Crystal; Space group; Case; Method; Result; lab value
Cs2F6LuNa; Fm-3m; -; DFT-r2SCAN; electronic contribution to the dielectric constant from r2SCAN 2.25; -
SrZrSe3; Pnma; compare: elements; DFT (LDA); calculated LDA band gap 0.10 eV; -
Ag2O4Se; Fddd; -; DFT-HSE06; enthalpy of formation -0.5 eV atom⁻¹; formation enthalpy -396 kJ/mol, or -0.5863 eV/atom (298.15 K)
KCrF3; Fmmm; -; r2SCAN+U; total magnetic moment per atom 0.0 Bohr magnetons per atom; -
Co4FeMn2W; P4/mmm; -; DFT-r2SCAN; "maximum local magnetic moment 3.46 Bohr magnetons; magnetization 1.88 T; abs(P(EF)) 77 %; energy by which FM order is favored over the best competing order 65 meV per magnetic atom"; -
BaC2MnO6; R-3c; -; DFT-r2SCAN; "shear modulus of elasticity 23 GPa; tensile modulus 63 GPa"; -
vacancy-ordered double perovskite Cs2I6Pt; -; start: r²SCAN; G0W0 from r2SCAN; "smallest direct energy gap from single-shot GW with r²SCAN orbitals and eigenvalues 1.85 eV; smallest vertical gap minus band gap by single-shot GW on r2SCAN orbitals 0.00 eV"; optical gap 1.3 eV (powder, UV-vis-NIR with integrating sphere)
MgOs2Zr3; P4/mmm; -; DFT-r2SCAN; bulk modulus B 137 GPa; -